Simulation summary

| formula | symmetry | case | functional | remark | result | experiment |
|---|---|---|---|---|---|---|
| Al$_{3}$GaP$_{2}$As$_{2}$ | P3m1 | (11$\bar{2}$0) face, 5.9 Å thick | hybrid DFT (HSE06) | - | E$_{surf}$ 0.8 J/m² | - |
| KGaSe2 | C2/c | - | DD-PBE0 | - | calculated largest gap near E$_{F}$ 4.035 eV; calculated electronic gap between occupied and empty levels 4.035 eV | - |
| Sn$_{3}$S$_{4}$Se$_{2}$ | C2/m | - | r2SCAN+D3(BJ) | - | mean interlayer spacing ⟨d⟩ 6.071 Å | - |
| Al$_{5}$Ru$_{6}$Ti | Cmmm | - | HISS | - | calculated E$_{g}$ 0.0 eV | - |
| WNb$_{3}$Se$_{8}$ | Cm | sheet, 1 layer thick | r2SCAN+D3(BJ) | - | E$_{form}$ -0.8 eV per atom | - |
| AuCu2InSn4 | P-3m1 | (11-20) surface, 10.8 Å film | DFT-LDA | - | D(E) averaged from about 0.2 eV below to about 0.2 eV above E$_{F}$ 0.429 states/eV per atom | - |
| Cu$_{2}$RuTa | I4/mmm | (100) face, 9.1 Å thick | hybrid DFT (HSE06) | - | D(E) averaged from about 0.2 eV below to about 0.2 eV above E$_{F}$ 0.366 states/eV per atom | - |
| Zr$_{3}$Lu$_{4}$O$_{12}$ | P$\bar{1}$ | neutral missing Zr atom (VZr) (site 1 of 2), 38 atoms per supercell | DFT (PBEsol) | doubtful: two programs disagree under PBEsol | net spin magnetic moment per cell 4 μ_B; maximum local spin moment 0.578 μ_B | - |
| Zr$_{6}$C$_{2}$N | P4$_{2}$/mnm | (101) face, 9.5 Å thick | BEEF-vdW | doubtful: it includes the strain energy of another functional's geometry | E$_{surf}$ 2.3 J/m² | - |
| Au$_{2}$ZrHfGe$_{4}$ | P4mm | neutral antisite Au on the Hf sublattice (AuHf), 32 atoms per supercell | hybrid DFT (HSE06) | - | D(E) averaged from about 0.4 eV below to about 0.4 eV above E$_{F}$ 0.318 states/eV per atom | - |
| ZnNi$_{2}$Mn | Fm$\bar{3}$m | (110) face, 8.0 Å thick | HISS | doubtful: it includes the strain energy of another functional's geometry | E$_{surf}$ 1.6 J/m² | - |
| Zr$_{2}$Hf$_{5}$N$_{2}$ | C2/m | (010) face, 8.8 Å thick | DFT (PBEsol) | - | E$_{surf}$ 1.8 J/m² | - |
| Ni$_{4}$Sc$_{3}$Ge$_{2}$Si$_{2}$ | Immm | neutral antisite Si on the Ge sublattice (SiGe), 33-atom supercell, referenced to the pure elements | hybrid DFT (HSE06) | doubtful: it includes the strain energy of another functional's geometry | ΔE$_{f}$ 0.0 eV | - |
| CuRh$_{3}$Ti$_{2}$ | - | (10-10) film, approximately 7 Å thick, {211} in cubic notation, with manganese replacing the outermost copper | hybrid DFT (HSE06) | - | calculated E$_{g}$ 0.0 eV | - |
| FeSb2 | Pnnm | - | MACE-MPA-0 (machine-learned potential) | - | V/N 20 Å3/atom | volume 20.32 Å³/atom (diffraction) |
| In$_{4}$RhSc$_{5}$ | P4/mmm | - | hybrid DFT (HSE06) | doubtful: it includes the strain energy of another functional's geometry | E$_{form}$ -0.7 eV per atom | - |